vdW-DF3-opt2 gives neodymium(III) phosphate in P21/c (remark: 4f levels left out) a calculated E_g^dir of 5.83 eV.
r2SCAN, corrected for spin-orbit coupling gives half-Heusler yttrium platinum antimonide a calculated E_g^dir of 0.25 eV. Experimentally, YPtSb (F-43m) has a band gap of 0.16 eV (high-temperature resistivity).